DFT results

PBE+U predicts that Pb₃ZrTi₂O₉ in P4/mmm has a lowest zone-center optical phonon frequency (negative if imaginary) of -166.1 cm⁻¹.

WC predicts that InGaO3 in R3c has a calculated bandgap of 1.34 eV. Experimentally, InGaO3 (β-Ga2O3 type, C2/m) has a band gap of 3.3 eV (approximate).

MACE-MPA-0 (machine-learned potential) predicts that HfWSi₄ in P2/c has a bulk modulus K of 199 GPa.

r2SCAN meta-GGA predicts that Ag₂ZnPbS₄ in I4̄2m (remark: doubtful) has a near-Fermi-level density of states (DOS, window half-width ≈ 0.2 eV) of 0.095 states/eV per atom.

DFT (PBEsol) gives BiFeS3 in R3m (at 4 GPa) a near-Fermi-level density of states (DOS, window half-width ≈ 0.2 eV) of 0.638 states/eV per atom, a spin polarisation in the vicinity of the Fermi level of -33.46 % and a maximum atom-resolved spin moment of 1.416 μB.

DFT (PBEsol) gives ordered Hf₀.₅Ti₀.₅Si in Cmmm (remark: doubtful) a Fermi-surface average of vF of 4.036 10⁵ m/s.

DFT (PBEsol) gives SnZn₂O₃ in Cm a crystal density of 5.646 g/cm3, a mean nearest-neighbour distance of 1.962 angstrom, a lattice parameter a of 19.47 angstrom, a cell parameter along the b axis of 3.300 angstrom, a c of 5.464 angstrom and a conventional-cell β of 94.47 °.

HSE06 hybrid DFT gives RbYS2 in R-3m a calculated Eg^dir of 4.036 eV.

r2SCAN meta-GGA predicts that Rb₂MnI₆O₁₈ in R3̄ has a net magnetization of 0.11 μ_B/atom.

DFT (PBEsol) predicts that InGaAlP3 in Cm has a volume per atom of 21.8 A^3/atom.

PW91 predicts that LiNbO₃ in C2/m has a volume per atom of 12.5 A^3/atom. In the lab, LiNbO3 (R3c) shows a volume of 10.62 Å³/atom (300 K, diffraction).

PBE+D3(BJ) predicts that WMoS2Se2 in Pm (-1.5% biaxial strain in the (001) plane) has a directionally averaged hole effective mass (harmonic mean) of 0.930 m_0, an elastic strain energy of 7.115 meV per atom and a mean in-plane stress σ∥ (positive = tensile) of -4.036 GPa.

PET-OMAD-S (machine-learned potential) predicts that AlB2N2P in P3m1 has a formation energy of -0.67 eV atom⁻¹.

DFT (PBEsol) predicts that CdZnAsF in P6̄m2 (under an applied pressure of 6 GPa) has a volume per atom of 19.3 A^3/atom.

DFT (PBEsol) predicts that SrNi2Ag3 in P6/mmm (+0.5% biaxial strain in the (0001) plane) has an elastic strain energy of 0.462 meV per atom and a mean in-plane stress σ∥ (positive = tensile) of 0.763 GPa.

HSE06@PBE predicts that SnSi₂C₃ in P6₃mc has a calculated bandgap of 1.89 eV.

MACE-MPA-0 (machine-learned potential) gives ordered InP₀.₂₅As₀.₇₅ in I4̄2m a G_Hill of 22.97 GPa, a modulus of elasticity (Hill average) of 60.80 GPa, a second-order elastic constant C11 of 75.27 GPa, a second-order elastic constant C12 of 48.72 GPa, a second-order elastic constant C13 of 48.66 GPa and a second-order elastic constant C33 of 74.75 GPa.

MACE-MPA-0 (machine-learned potential) predicts that ScAl3N4 in P-43m has a volume per atom of 11.6 A^3/atom.

GLLB-SC predicts that a sheet of In5GaSe6 (-1.5% biaxial strain in its plane) has a me* of 0.21 m_0.

HSE06 hybrid DFT predicts that CuZnO₂ in R3m has a calculated bandgap of 0.00 eV.

LDA+U predicts that a freestanding sheet of ordered Cd₀.₅Zn₀.₅I₂ (remark: doubtful) has a me* of 0.38 m_0.

rev-vdW-DF2 predicts that CdCl2-type NiI₂ in R3̄m (remark: not the ground state) has a maximum atom-resolved spin moment of 1.186 μB. As measured, NiI2 (R-3m) has an ordered moment of 1.6 μB (for Ni, 4.2 K, neutron diffraction).

HSE06@PBE gives Li₂O in Fm3̄m ((111) plane strained biaxially by -0.8%) a calculated Eg^dir of 7.176 eV.

MACE-MPA-0 (machine-learned potential) predicts that ordered SnS₁.₂₅Se₀.₇₅ in R3m has a bulk modulus K of 35 GPa.